1. YScO3 in Pnma: GW (G0W0 from r²SCAN) calculated smallest direct gap 6.863 eV, median energy of the optical transitions 10.86 eV
2. C₅H₈Te₃ in C2/c, 2 GPa: GW (G0W0 from r²SCAN) calculated smallest direct gap 1.754 eV
3. Y₂ScAlO₆ in C2/m: GW (G0W0 from HSE06) calculated smallest direct gap 6.526 eV
4. PbMg₂ZnSe₄ in Pm, constrained to the PbCd₂ZnSe₄ lattice: DFT-HSE06 calculated smallest direct gap 2.532 eV
5. cubic K₃ScF₆: DFT (LDA) calculated smallest direct gap 6.349 eV
6. ZnHg2Te3 in Cmc21: DFT-HSE06 calculated smallest direct gap 0.649 eV
7. HgInAsSe in R3m, applied [1-100]–[11-20] shear of +3.38%: DFT-HSE06 calculated smallest direct gap 0.151 eV
8. AlSnTe3 in P-31m: rMS-RPBEl calculated smallest direct gap 0.953 eV
9. TiSiC2 in Pmc21: DFT-HSE06 calculated smallest direct gap 1.483 eV
10. Pb2AlNbO6 in Fm-3m: DFT-r2SCAN calculated smallest direct gap 3.186 eV
11. MgAl₂SnO₆ in P-3m1: SCAN calculated smallest direct gap 0.705 eV
12. HfTiO4 in P4/nmm, on the lattice of HfZrO4: LAK calculated smallest direct gap 1.716 eV
13. C₅H₄Br₂OS₂ in C2/c: r²SCAN+D3(BJ) calculated smallest direct gap 2.734 eV
14. Zn₄HgSeTe₄ in P1, (001) biaxial strain, ε = +1.6%: DFT-r2SCAN calculated smallest direct gap 1.034 eV
15. cassiterite (SnO₂): DFT (LDA) calculated smallest direct gap 1.019 eV; vs observed: band gap = 3.5 eV (rutile)
16. MgHg₂Zn₃Te₆ in Pmm2: GLLB-SC calculated smallest direct gap 1.023 eV
17. AlGaS₂Te in Pmm2, applied [100]–[001] shear of +1.5%: DFT-HSE06 calculated smallest direct gap 3.317 eV, hole mass (harmonic mean over directions) 2.031 m_e, energy relative to the unstrained cell 0.410 meV/atom, shear stress 0.340 GPa
18. AgSbS₂ in Pnma: DD-r²SCANH calculated smallest direct gap 1.937 eV; vs observed: AgSbS2 (miargyrite, monoclinic, Cc): band gap = 1.72 eV (powder, diffuse reflectance spectroscopy)
19. SrZnO₂ in R-3m, (10-10) biaxial strain, ε = -1%: vdW-DF2 calculated smallest direct gap 2.579 eV; vs observed: SrZnO2 (Pnma): band gap = 3.95 eV (nanostructure, optical absorption edge)
20. Pb₂Cd₄Se₃Te₃ in Cm, 4.5 GPa: DFT-HSE06 calculated smallest direct gap 1.548 eV, hole mass (harmonic mean over directions) 0.568 m_e
21. Sr2CdH6 in I4/mmm, on the lattice of Ba2CdH6: DFT-HSE06 calculated smallest direct gap 3.486 eV
22. Ag₂CdGeO₃Se in Cm: DFT-r2SCAN (remark: doubtful: the gap is so narrow that the bands may be crossed or inverted) calculated smallest direct gap 0.067 eV
23. La₇O₅F₁₁ in C2: DFT-r2SCAN calculated smallest direct gap 5.501 eV
24. CsH₃Cu₂S₂O₁₀ in C2/m: DFT-HSE06 (remark: doubtful: the k-points may have missed a band edge, or a crossing of bands) calculated smallest direct gap 0.162 eV
25. Na₂Se₅ in C2/m, applied [001]–[010] shear of +2.25%: evGW0@r²SCAN calculated smallest direct gap 1.854 eV, median energy of the optical transitions 3.710 eV
26. GaBrI₂ in P-1, 4 GPa: GW (G0W0 from HSE06) calculated smallest direct gap 3.679 eV
27. Sr₃TiPbO₇ in I4mm: HLE17 calculated smallest direct gap 2.133 eV
28. FrKGaAgCl₆ in F-43m, constrained to the FrKScAgCl₆ lattice: RS-DDH calculated smallest direct gap 3.463 eV, median energy of the optical transitions 11.48 eV
29. Be₄CdSe₅ in P3m1: DD-PBE0 calculated smallest direct gap 1.894 eV
30. SiSe₂ in I4/mcm: HSE06+D3 calculated smallest direct gap 2.907 eV, hole mass (harmonic mean over directions) 1.733 m_e
31. C₆H₆IN in P2₁/m: HSE06+D3 calculated smallest direct gap 4.712 eV
32. CO2 in Pbcn: evGW0@r²SCAN calculated smallest direct gap 11.14 eV